First-principles data

| compound | space group | functional | remark | result | observed |
|---|---|---|---|---|---|
| V3(PO4)4 | P21/c | r2SCAN+U | - | first-order pressure coefficient of the electronic gap 3.9 meV/GPa; calculated volumetric deformation potential of the energy gap -0.18 eV; calculated a_V (lowest direct gap) 0.12 eV; d ln M/d ln V 0.21; incompressibility K 47.2 GPa | - |
| triclinic NH4FeBr3 | P1 | r2SCAN+U+rVV10 | - | first-order pressure coefficient of the electronic gap -35.8 meV/GPa; calculated volumetric deformation potential of the energy gap 0.65 eV; calculated a_V (lowest direct gap) 0.65 eV; d ln M/d ln V 0.04; incompressibility K 18.1 GPa | - |
| orthorhombic Rb3CoO2 | Pnma | DFT-r2SCAN | - | first-order pressure coefficient of the electronic gap 89.0 meV/GPa; calculated volumetric deformation potential of the energy gap -2.26 eV; calculated a_V (lowest direct gap) -2.29 eV; d ln M/d ln V 0.06; incompressibility K 25.4 GPa | - |
| Ba3Zn3(TeO6)(PO4)2 | P321 | DFT-r2SCAN | - | first-order pressure coefficient of the electronic gap 45.1 meV/GPa; calculated volumetric deformation potential of the energy gap -3.85 eV; calculated a_V (lowest direct gap) -4.08 eV; incompressibility K 85.3 GPa | - |
| rhombohedral Mg3Ga2S6 | R3 | DFT-r2SCAN | - | first-order pressure coefficient of the electronic gap 67.3 meV/GPa; calculated volumetric deformation potential of the energy gap -2.83 eV; calculated a_V (lowest direct gap) -2.85 eV; incompressibility K 42.1 GPa | - |
| In2Si2O7 | Fd-3m | DFT-r2SCAN | - | first-order pressure coefficient of the electronic gap 32.5 meV/GPa; calculated volumetric deformation potential of the energy gap -8.55 eV; calculated a_V (lowest direct gap) -8.95 eV; incompressibility K 263 GPa | - |
| trigonal In2GeF6 | P-3m1 | DFT-r2SCAN | - | first-order pressure coefficient of the electronic gap -142 meV/GPa; calculated volumetric deformation potential of the energy gap 3.81 eV; calculated a_V (lowest direct gap) 3.38 eV; incompressibility K 26.9 GPa | - |
| monoclinic BaAg2GeSe2S2 | C2 | r2SCAN+rVV10 | - | first-order pressure coefficient of the electronic gap -57.1 meV/GPa; calculated volumetric deformation potential of the energy gap 2.21 eV; calculated a_V (lowest direct gap) 2.21 eV; incompressibility K 38.7 GPa | - |
| triclinic C6H9N5O4 | P-1 | r2SCAN+rVV10 | - | first-order pressure coefficient of the electronic gap -13.8 meV/GPa; calculated volumetric deformation potential of the energy gap 0.22 eV; calculated a_V (lowest direct gap) -0.07 eV; incompressibility K 15.8 GPa | - |
| monoclinic Ba2Ti6O13 | C2/m | r2SCAN+U | - | first-order pressure coefficient of the electronic gap -8.3 meV/GPa; calculated volumetric deformation potential of the energy gap 1.09 eV; d ln M/d ln V 1.58; incompressibility K 132 GPa | - |
| tetragonal Pr4Si2O7Se3 | I41/amd | DFT-r2SCAN | 4f levels left out | first-order pressure coefficient of the electronic gap 9.3 meV/GPa; calculated volumetric deformation potential of the energy gap -1.03 eV; calculated a_V (lowest direct gap) -0.48 eV; incompressibility K 111 GPa | - |
| tetragonal La3Si6N11 | P4bm | DFT-r2SCAN | - | first-order pressure coefficient of the electronic gap 9.0 meV/GPa; calculated volumetric deformation potential of the energy gap -1.45 eV; calculated a_V (lowest direct gap) -1.44 eV; incompressibility K 161 GPa | - |
| hexagonal KZn(CO3)F | P-6c2 | DFT-r2SCAN | - | first-order pressure coefficient of the electronic gap 26.7 meV/GPa; calculated volumetric deformation potential of the energy gap -1.66 eV; calculated a_V (lowest direct gap) -1.66 eV; incompressibility K 62.1 GPa | - |
| orthorhombic Mn(SO2)2(AsF6)2 | Fdd2 | r2SCAN+U | - | first-order pressure coefficient of the electronic gap 182 meV/GPa; calculated volumetric deformation potential of the energy gap -1.77 eV; calculated a_V (lowest direct gap) -1.80 eV; d ln M/d ln V 0.00; incompressibility K 9.7 GPa | - |
| triclinic C13H14Cl2SiZr | P-1 | r2SCAN+rVV10 | - | first-order pressure coefficient of the electronic gap -102 meV/GPa; calculated volumetric deformation potential of the energy gap 1.24 eV; calculated a_V (lowest direct gap) 1.15 eV; incompressibility K 12.1 GPa | - |
| monoclinic Ba2CaSnSe4 | P2/m | r2SCAN+rVV10 | - | first-order pressure coefficient of the electronic gap -108 meV/GPa; calculated volumetric deformation potential of the energy gap 5.03 eV; calculated a_V (lowest direct gap) 1.05 eV; incompressibility K 46.5 GPa | - |
| TiGeF6 | Fm-3m | r2SCAN+U | - | first-order pressure coefficient of the electronic gap -143 meV/GPa; calculated volumetric deformation potential of the energy gap 9.51 eV; calculated a_V (lowest direct gap) 9.51 eV; incompressibility K 66.3 GPa | - |
| InWO4 | P21/c | r2SCAN+U | - | first-order pressure coefficient of the electronic gap 5.9 meV/GPa; calculated volumetric deformation potential of the energy gap -1.21 eV; calculated a_V (lowest direct gap) -2.37 eV; d ln M/d ln V 0.32; incompressibility K 205 GPa | - |
| tetragonal strontium titanium trioxide (SrTiO3) | P4mm | DFT-r2SCAN | - | first-order pressure coefficient of the electronic gap 6.8 meV/GPa; calculated volumetric deformation potential of the energy gap -1.10 eV; calculated a_V (lowest direct gap) 3.26 eV; incompressibility K 162 GPa | SrTiO3 (Pm-3m): bulk modulus 174 GPa |
| SiBr3 | C2/m | r2SCAN+rVV10 | - | first-order pressure coefficient of the electronic gap -151 meV/GPa; calculated volumetric deformation potential of the energy gap 1.33 eV; calculated a_V (lowest direct gap) -0.41 eV; incompressibility K 8.8 GPa | - |
| tetragonal Rb2NiO2 | I4/mmm | r2SCAN+U | - | first-order pressure coefficient of the electronic gap -30.2 meV/GPa; calculated volumetric deformation potential of the energy gap 0.88 eV; calculated a_V (lowest direct gap) 0.48 eV; d ln M/d ln V 0.06; incompressibility K 29.0 GPa | - |
| rhombohedral AgSbSeS | R3m | r2SCAN+rVV10 | - | first-order pressure coefficient of the electronic gap -19.6 meV/GPa; calculated volumetric deformation potential of the energy gap 0.69 eV; calculated a_V (lowest direct gap) 2.26 eV; incompressibility K 35.2 GPa | - |
| monoclinic Th2CCl3 | C2/m | r2SCAN+rVV10 | - | first-order pressure coefficient of the electronic gap -35.6 meV/GPa; calculated volumetric deformation potential of the energy gap 1.19 eV; calculated a_V (lowest direct gap) 0.86 eV; incompressibility K 33.6 GPa | - |
| Rb2Sn(OH)6 | R-3 | DFT-r2SCAN | - | first-order pressure coefficient of the electronic gap 73.5 meV/GPa; calculated volumetric deformation potential of the energy gap -2.34 eV; calculated a_V (lowest direct gap) -2.30 eV; incompressibility K 31.8 GPa | - |
| C7H17NaO10 | P21 | r2SCAN+rVV10 | - | first-order pressure coefficient of the electronic gap -87.8 meV/GPa; calculated volumetric deformation potential of the energy gap 2.10 eV; calculated a_V (lowest direct gap) 2.07 eV; incompressibility K 23.9 GPa | - |
| γ-Si3N4 | Fd-3m | DFT-r2SCAN | - | first-order pressure coefficient of the electronic gap 13.6 meV/GPa; calculated volumetric deformation potential of the energy gap -4.37 eV; calculated a_V (lowest direct gap) -4.08 eV; incompressibility K 322 GPa | bulk modulus 317 GPa (room-temperature compression curve) |
| ZrPtPb | F-43m | DFT-r2SCAN | - | first-order pressure coefficient of the electronic gap 7.7 meV/GPa; calculated volumetric deformation potential of the energy gap -1.03 eV; incompressibility K 134 GPa | - |
| orthorhombic HgCd2SeS2 | Cmc21 | r2SCAN+rVV10 | - | first-order pressure coefficient of the electronic gap 32.9 meV/GPa; calculated volumetric deformation potential of the energy gap -1.96 eV; calculated a_V (lowest direct gap) -1.96 eV; incompressibility K 59.4 GPa | - |
| NASICON-type Na4Hf2Ge3O12 | - | DFT-r2SCAN | - | first-order pressure coefficient of the electronic gap 35.6 meV/GPa; calculated volumetric deformation potential of the energy gap -3.35 eV; calculated a_V (lowest direct gap) -3.35 eV; incompressibility K 94.1 GPa | - |
| tetragonal Na3CoO2 | P42/mnm | DFT-r2SCAN | - | first-order pressure coefficient of the electronic gap 12.7 meV/GPa; calculated volumetric deformation potential of the energy gap -0.55 eV; calculated a_V (lowest direct gap) -0.55 eV; d ln M/d ln V 0.05; incompressibility K 43.6 GPa | - |
| monoclinic C9H5BrO2 | P21 | r2SCAN+rVV10 | - | first-order pressure coefficient of the electronic gap -84.5 meV/GPa; calculated volumetric deformation potential of the energy gap 1.15 eV; calculated a_V (lowest direct gap) 0.78 eV; incompressibility K 13.6 GPa | - |
| cubic Cd3ZnTe4 | P-43m | r2SCAN+rVV10 | - | first-order pressure coefficient of the electronic gap 79.8 meV/GPa; calculated volumetric deformation potential of the energy gap -3.58 eV; calculated a_V (lowest direct gap) -3.58 eV; incompressibility K 44.9 GPa | - |